According to DD-RSH-CAM, chalcostibite CuSbS₂ (+1% uniaxial deformation along [001]) has a computed direct gap E_g,dir of 1.721 eV. Experiment gives unstrained CuSbS2 (Pnma) a smallest direct gap of 1.45 eV (powder, diffuse reflectance).

According to PBE0-1/3, ScIn2BN4 (space group C2/m) has a computed direct gap E_g,dir of 2.703 eV.

At the N12 level, BeZnSi₂As₄ (space group No. 82) shows a computed direct gap E_g,dir of 1.172 eV.

According to hybrid DFT (HSE06), GaAl₅N₅P (space group No. 146) has a computed direct gap E_g,dir of 3.330 eV.

According to hybrid DFT (HSE06), Sc₂Se₂O₆ClF (space group No. 6) has a computed direct gap E_g,dir of 5.728 eV.

According to DD-r2SCANH, MgV₂O₆ (space group No. 12) (-1.6% biaxial strain parallel to (001)) (remark: doubtful: this method may have relaxed the cell to another structure than the given one) has a computed direct gap E_g,dir of 5.451 eV.

According to AK13, Ba₂ZnTe₂F₂ (space group No. 115) ([001], [100] shear strain component = +3.38%) has a computed direct gap E_g,dir of 2.568 eV.

At the hybrid DFT (HSE06) level, ordered BaSe₀.₇₅Te₀.₂₅ (space group No. 139) (-0.5% uniaxial deformation along [110]) shows a computed direct gap E_g,dir of 2.632 eV.

According to hybrid DFT (HSE06), Lu₄N₂O₃ (space group No. 12) has a computed direct gap E_g,dir of 3.285 eV.

According to N12-SX, quartz (SiO₂) (space group No. 154) has a computed direct gap E_g,dir of 8.383 eV. Measurements on SiO2 (P42/mnm) find an optical gap of 8.75 eV (single crystal, 290 K, optical absorption threshold).

At the hybrid DFT (HSE06) level, LaYTa₂O₈ (space group No. 3) shows a computed direct gap E_g,dir of 5.883 eV.

According to r2SCAN+D3(BJ), CdAgPO4 (space group I-4) has a computed direct gap E_g,dir of 2.158 eV.

According to SCAN0, GaAlN2 (space group P4/mmm) (-3% uniaxial strain along [100]) has a computed direct gap E_g,dir of 4.914 eV.

According to r2SCAN0, Ga₅P₃AsSb (space group No. 160) has a computed direct gap E_g,dir of 1.409 eV.

At the GW (G0W0@LDA) level, Ca₂MgSe₃ (space group No. 164) (constrained to the Ca₂MgS₃ lattice) shows a computed direct gap E_g,dir of 4.199 eV.

According to hybrid DFT (HSE06), α-SnS (space group Pnma) has a computed direct gap E_g,dir of 1.692 eV. When it is measured, the smallest direct gap is 1.39 eV (alpha-SnS, orthorhombic Pnma, single crystal, 27 K, spectroscopic ellipsometry).

According to DFT (r2SCAN), MgZn₄SSe₄ (space group No. 160) (under 3 GPa) has a computed direct gap E_g,dir of 2.179 eV.

According to DFT (r2SCAN), AlInWO₆ (space group No. 149) has a computed direct gap E_g,dir of 2.962 eV.

At the hybrid DFT (HSE06) level, Sc₂O₃ (space group No. 148) (constrained to the In₂O₃ lattice) shows a computed direct gap E_g,dir of 5.632 eV. When unstrained Sc2O3 (Ia-3) is measured, the optical gap is 5.65 eV (polycrystal, Tauc analysis of the UV absorption edge).

At the DFT-PBEsol level, KHBr₂ (space group No. 15) (constrained to the KHI₂ lattice) shows a computed direct gap E_g,dir of 4.484 eV.

At the HSE12s level, WSiO₄ (space group No. 109) (constrained to the RuWO₄ lattice) (remark: doubtful) shows a computed direct gap E_g,dir of 1.153 eV.

According to LC-ωPBE, AlB2P2As (space group Imm2) (+1% biaxial strain in the (100) plane, other dimensions held) has a computed direct gap E_g,dir of 6.051 eV.

At the PBEsol0 level, BaSr₄N₂O₂ (space group No. 12) shows a computed direct gap E_g,dir of 2.157 eV.

At the DFT (LDA) level, CdBeSe2 (space group Cm) shows a computed direct gap E_g,dir of 1.287 eV.

At the r2SCAN0 level, SrTiV₂O₈ (space group No. 164) shows a computed direct gap E_g,dir of 4.915 eV.

According to EV93, AgTlI₄ (space group No. 82) (under 3 GPa) has a computed direct gap E_g,dir of 0.858 eV.

According to MS2, Al4NP3 (space group Amm2) (remark: doubtful: the gap is so narrow that the bands may be crossed or inverted) has a computed direct gap E_g,dir of 0.087 eV.

According to DD-r2SCANH, ZnHfF₆ (space group No. 225) has a computed direct gap E_g,dir of 12.68 eV.

At the DFT (LDA) level, B3N2As (space group I-4m2) (at 2.5 GPa) shows a computed direct gap E_g,dir of 1.024 eV.

According to hybrid DFT (HSE06), B3 BeS (-1% biaxial strain parallel to (110)) has a computed direct gap E_g,dir of 6.719 eV, an energy relative to the unstrained structure of 2.071 meV/atom and an average in-plane normal stress (+ tensile, − compressive) of -2.351 GPa.

At the M06-SX level, GaAl₂P₂As (space group No. 156) (+2.25% (0001) biaxial strain, out-of-plane dimension fixed) shows a computed direct gap E_g,dir of 2.232 eV.

According to TASK, Ti₃S₅Se (space group No. 8) (constrained to the Hf₃S₅Se lattice) has a computed direct gap E_g,dir of 0.785 eV.